Simulation summary

GGA-PBEsol run on orthorhombic Ru₅Si₃ [Pbam, #55] finished: atomic volume = 12.8 Å³/atom
DFT-LDA run on MgTiO3 [P4mm], at 15 GPa finished: (V − V0)/V0 = -11.62 %
rigid-ion Morse (force field) run on rhombohedral Ge₃SiO₈ [R3̄, #148], uniaxially strained by -0.8% along [11̄00] finished: atomic volume = 8.7 Å³/atom
DFT-LDA run on monoclinic Zr₂CN [C2/m, #12] finished: formation enthalpy = -1.75 eV per atom
r²SCAN run on rhombohedral WTiCN [R3m, #160], under 3 GPa pressure finished: atomic volume = 10.0 Å³/atom
DFT-LDA run on hexagonal CoSi [P6₃/mmc, #194] finished: mean density of states in a window of roughly ±0.2 eV centred on EF = 0.486 states/eV per atom, average Fermi velocity = 5.488 10⁵ m/s
GGA-PBEsol run on In3GaTe2Se2, sheet, +1% uniaxial strain in its plane, at right angles to a shortest lattice vector finished: a = 4.061 Å, unit-cell parameter b = 7.101 Å, mean NN distance = 2.636 Å, distance between the outermost atomic planes = 5.612 Å, shortest Te nearest-neighbour distance = 2.676 Å, largest Te–ligand distance in the first coordination shell = 2.826 Å
GGA-PBEsol run on rhombohedral InScO₃ [R3c, #161] finished: static relative permittivity = 16.5
PET-OMat-S (machine-learned potential) run on Heusler MnRu2Si [Fm-3m], +3% biaxial strain in the (001) plane finished: atomic volume = 13.3 Å³/atom
LAK run on trigonal Hg₂AsCl [P3m1, #156] finished: mean density of states in a window of roughly ±0.2 eV centred on EF = 0.160 states/eV per atom
PET-OMAD-S (machine-learned potential) run on GaAlAsSb [P3m1] finished: atomic volume = 25.9 Å³/atom
GGA-PBE run on ilmenite SnCdO₃ [R3̄, #148] finished: atomic volume = 13.8 Å³/atom
GGA-PBEsol run on trigonal Ga₂InScO₆ [P3m1, #156], +0.5% (0001) biaxial strain finished: a = 3.331 Å, lattice parameter c = 12.11 Å, D_calc = 5.638 g/cm^3, mean NN distance = 2.018 Å, shortest Sc nearest-neighbour distance = 1.923 Å, largest Sc–ligand distance in the first coordination shell = 2.130 Å
GGA-PBEsol run on SiGeN2O [P21] finished: static relative permittivity = 6.8
DFT-LDA run on tetragonal Nb₂SrLi₂O₇ [I4/mmm, #139] finished: theoretical Eg^dir = 1.905 eV
PET-OMat-S (machine-learned potential) run on ZrCr3N4 [Cmmm] (remark: not the ground state) finished: bulk modulus B = 209 GPa
r²SCAN run on moganite (SiO₂) [C2/c, #15], uniaxially strained by +2% along [001] finished: harmonic average of the effective mass of holes over crystal directions = 3.155 m₀, strain energy = 0.573 meV/atom, σ_uniaxial (tensile > 0) = 1.102 GPa
GGA-PBEsol run on rutile CrO2 [P42/mnm] finished: atomic volume = 9.3 Å³/atom; vs measured: volume = 9.50 Å³/atom (diffraction)
LAK run on trigonal PbAl₂ [P3̄m1, #164] finished: mean density of states in a window of roughly ±0.2 eV centred on EF = 0.453 states/eV per atom, average Fermi velocity = 12.57 10⁵ m/s
GGA-PBEsol run on tetragonal FeCoN₂ [P4̄m2, #115], +0.8% (001) biaxial strain finished: a = 2.981 Å, lattice parameter c = 4.164 Å, D_calc = 6.409 g/cm^3, mean NN distance = 1.811 Å, shortest Fe nearest-neighbour distance = 1.803 Å, largest Fe–ligand distance in the first coordination shell = 1.803 Å
GW (G₀W₀@PBE) run on orthorhombic TaYO₄ [Cmmm, #65] finished: theoretical Eg^dir = 4.282 eV; vs measured: TaYO4 (C2/c): band gap = 5.0 eV (transmittance)
PBE+D3(BJ) run on trigonal GaInSe₂ [P3̄m1, #164], +2.4% (0001) biaxial strain (remark: without LO-TO splitting) finished: highest phonon wavenumber at q = 0 (without LO–TO splitting) = 254 cm⁻¹
r2SCAN+D3(BJ) run on trigonal BiSbTe₃ [P3m1, #156] finished: atomic volume = 33.8 Å³/atom
PBE+D3(BJ) run on WMo3S8 [Pmm2], +2% biaxial strain in the (010) plane finished: a = 3.214 Å, unit-cell parameter b = 12.01 Å, lattice parameter c = 5.567 Å, D_calc = 5.629 g/cm^3, mean NN distance = 2.414 Å, shortest W nearest-neighbour distance = 2.411 Å